Calculated properties

* tetragonal ordered Mg0.5Cd0.5S in P-4m2, ε_biax = -3.6% in the (001) plane: mBEEF calculated smallest direct gap 2.958 eV
* tetragonal ordered Mg0.5Zn0.5O in P-4m2, ε_biax = -1.5% in the (001) plane: r2SCAN0 calculated smallest direct gap 4.485 eV [observed: Mg0.5Zn0.5O (alloy, P63mc): band gap 4.5 eV (film)]
* cubic ScInF6 in Fm-3m: HSE06 calculated smallest direct gap 8.303 eV
* InGa2Al3As4Sb2 in Cm, -3% uniaxial strain along [100]: HSE06 calculated smallest direct gap 0.771 eV
* half-Heusler LuNiBi in F-43m: LDA (remark: doubtful: the gap is so narrow that the bands may be crossed or inverted) calculated smallest direct gap 0.610 eV
* trigonal AlB2P3 in P3m1, at the lattice parameters of AlB2As3: SCAN calculated smallest direct gap 1.685 eV
* ferroelectric orthorhombic hafnium dioxide, ε_biax = -2% in the (001) plane: HSE06 calculated smallest direct gap 6.141 eV [observed: unstrained HfO2 (phase not stated): smallest direct gap 5.9 eV]
* rhombohedral CdTiO3 (cadmium metatitanate) in R3c: PBEsol calculated smallest direct gap 2.541 eV [observed: CdTiO3 (Pnma): band gap 2.8 eV (powder, diffuse reflectance)]
* triclinic Ag2AlGaSSe3 in P1: r2SCAN calculated smallest direct gap 1.507 eV
* triclinic NSe2O in P-1: HSE06+D3(BJ) calculated smallest direct gap 2.101 eV
* antifluorite dilithium oxide, strained +2.25% in shear between [001] and [110]: r2SCAN calculated smallest direct gap 6.166 eV
* Rb2CdF2Cl2 in I4/mmm, at 1.5 GPa: DD-RSH-CAM+SOC calculated smallest direct gap 8.105 eV
* rhombohedral Cs2MgC2O6 in R-3m: evGW0@PBEsol calculated smallest direct gap 5.689 eV
* rhombohedral In3GaS3Se3 in R3: HSE12 calculated smallest direct gap 0.749 eV
* cubic CsRbS in F-43m: HSE06 calculated smallest direct gap 3.372 eV, shear modulus (VRH average) 6.41 GPa, modulus of elasticity (Hill average) 17.14 GPa, second-order elastic constant C11 30.03 GPa, second-order elastic constant C12 11.16 GPa, second-order elastic constant C44 4.93 GPa
* monoclinic Cu2CdSiSSe3 in Cm, -1.6% strain applied along the [100] axis: HSE06 calculated smallest direct gap 1.718 eV, strain energy 1.328 meV atom⁻¹, axial stress under uniaxial loading (tensile positive) -1.213 GPa